Simulation summary

La3LuLi4O4 (I4mm) | DFT (r2SCAN) | theoretical energy band gap: 0.00 eV
TiBa$_2$GeO$_6$ (Fm-3m), same cell size and shape as Sr$_2$TiGeO$_6$ | M06-2X | theoretical energy band gap: 8.21 eV
Ti$_4$CSb$_2$N (P-3m1) | HSEsol | theoretical energy band gap: 0.00 eV
Ag$_7$CuBa$_4$ (Fmm2) | optB88-vdW | theoretical energy band gap: 0.00 eV
CuSnAsSb (R3m) | DFT (r2SCAN) | theoretical energy band gap: 0.00 eV
Pb$_2$NaKBr$_6$ (R3), +2.4% [1-100] uniaxial strain | WC | theoretical energy band gap: 2.68 eV
CuPdPtHf (I-4m2), +0.8% (001) biaxial strain | hybrid DFT (HSE06) | theoretical energy band gap: 0.00 eV
Ca$_2$AsPS$_6$ (R3) | r²SCAN+D3(BJ) | theoretical energy band gap: 2.64 eV
PtRb$_2$Se$_2$ (Immm) | GLLB-SC | theoretical energy band gap: 2.05 eV
Si$_2$Te (Cmcm), under 2 GPa pressure | LAK | theoretical energy band gap: 0.00 eV
CuSiSO$_2$ (Pmc2$_1$), under 4 GPa pressure | hybrid DFT (HSE06) (remark: doubtful) | theoretical energy band gap: 0.37 eV
Mo2S3Se (P3m1) | HSE06+D3(BJ) | theoretical energy band gap: 1.29 eV; vs experimental value: Mo2S3Se (alloy, P63/mmc): optical gap 1.79 eV (1 layer, photoluminescence)
Sn$_2$Zn$_2$As$_3$Sb (C2), -0.8% (001) biaxial strain | HISS | theoretical energy band gap: 0.91 eV
Zn$_4$Cd$_2$S$_3$Se$_3$ (P3m1), +0.5% (10-10) biaxial strain | hybrid DFT (HSE06) | theoretical energy band gap: 1.67 eV
indium monoselenide (InSe) (Pnnm) | vdW-DF2 | theoretical energy band gap: 0.89 eV; vs experimental value: InSe (hexagonal): band gap 1.32 eV (30 K)
rucklidgeite (Bi$_2$PbTe$_4$) | hybrid DFT (HSE06) | theoretical energy band gap: 1.00 eV; vs experimental value: band gap 0.23 eV (an indirect gap, at 17 K, by angle-resolved photoemission, on a single crystal)
TaPd2Cu (I4/mmm) | rev-vdW-DF2 | theoretical energy band gap: 0.00 eV
IrCaB (P-6m2) | rVV10 | theoretical energy band gap: 0.00 eV
α-CO (P213), at 0.5 GPa | RS-DDH | theoretical energy band gap: 11.65 eV
β-silver cadmium iodide (I-42m), +2.4% (100) biaxial strain | DFT (r2SCAN) | theoretical energy band gap: 2.21 eV
LiNaK$_2$Te$_2$ (P-4m2) | mTASK | theoretical energy band gap: 5.85 eV
Ti3Nb3Ir2 (R32) | DFT (r2SCAN) | theoretical energy band gap: 0.00 eV
W3MoSe8 (P-6m2), +2.4% biaxial strain in the (0001) plane, other dimensions held | hybrid DFT (HSE06) | theoretical energy band gap: 0.98 eV
PtMnO$_4$ (I4$_1$md) | hybrid DFT (HSE06) | theoretical energy band gap: 1.37 eV